compound; space group; case; method; result; observed
delta-SnAu; P6_3/mmc; -; LDA; density of states within about 0.4 eV of the Fermi level 0.327 states/eV per atom; -
TaGaSrO5; C2/c; -; mBJ; hole mass (harmonic mean over directions) 3.629 m_e; -
ZnCd2SeTe2 (100); I-4m2; 11.0 Å film; HSEsol; calculated band gap 2.0 eV; -
AlGa5NP5; Pm; neutral Ga vacancy defect (site 5 of 5), 24-atom cell, from the pure elements; r2SCAN+D3(BJ); formation energy 4.7 eV; -
FeCoNi; Pnma; -; PBEsol; bulk modulus 219 GPa; FeCoNi (alloy, Fm-3m): bulk modulus = 177 GPa (from single-crystal sound velocities)
SnLiBr3; P-1; I substitutional on Br (next to 1 Li), 1 in 18; LDA; "calculated widest gap near the Fermi level 2.318 eV; calculated gap between filled and empty levels 2.318 eV"; -
AlMnSi; P4/nmm; -; PBEsol+DMFT; "largest lasting moment of a d shell in the paramagnet 1.431 μB; largest instantaneous moment of a d shell 2.270 μB; mass enhancement of the quasiparticles 3.142"; -
Sc2CF2; P-3m1; isolated sheet, 1 layer; HSE12s; ionization potential 5.3 eV; -